Simulation summary

In3GaO6 (R3) (-2.4% biaxial strain in the (0001) plane) was studied in MACE-MPA-0 (machine-learned potential), where its V/N equals 12.0 A^3/atom.
Within WC, ScIn3O6 (R3) (+3% biaxial strain in the (0001) plane) is found to have a V/N of 13.0 A^3/atom.
SnGe (P6_3mc) (-1.2% uniaxial strain along [0001]) was studied in PBEsol, where its V/N equals 28.3 A^3/atom.
Ce2GaSb4As (I4mm) was studied in PET-OMat-S (machine-learned potential), where its V/N equals 25.0 A^3/atom.
In3Al2P5 (R3m) was studied in PET-OMat-S (machine-learned potential), where its V/N equals 24.1 A^3/atom.
Within PBE, CuZn3O4 (P3m1) is found to have a V/N of 12.3 A^3/atom.
Within PBEsol, Cs2CuSbF6 (P4/mmm) (at 5 GPa) is found to have a V/N of 16.6 A^3/atom.
Within r²SCAN, VSiC2 (P3m1) is found to have a V/N of 10.8 A^3/atom.
ZrPt2NiGe4 (Pm) (-1% uniaxial strain along [010]) was studied in PBE, where its V/N equals 17.2 A^3/atom.
anatase (titanium dioxide) (-3% biaxial strain in the (100) plane) was studied in PBE, where its V/N equals 11.3 A^3/atom. Experiment gives unstrained TiO2 (I41/amd) a volume of 11.17 Å³/atom (diffraction).
Within MACE-MPA-0 (machine-learned potential), WNb2CN2 (Immm) is found to have a V/N of 10.8 A^3/atom.
Within PBE, WCrO4 (Cmmm) (remark: doubtful: the cell's symmetry or starting geometry may have kept it from a lower structure) is found to have a V/N of 10.7 A^3/atom.
Sb (Im-3m) was studied in PBE, where its V/N equals 27.0 A^3/atom. In experiments on Sb (R-3m), the volume is 30.20 Å³/atom (diffraction).
Within PBEsol, W3MoO12 (P4/mmm) (-1% biaxial strain in the (001) plane) is found to have a V/N of 13.5 A^3/atom.
Within PBEsol, Ti2GeO6 (C222) is found to have a V/N of 18.8 A^3/atom.
TlFeO3 (R-3c) was studied in PET-OMat-S (machine-learned potential), where its V/N equals 12.1 A^3/atom. In the lab, TlFeO3 (Pnma) shows a volume of 11.28 Å³/atom (diffraction).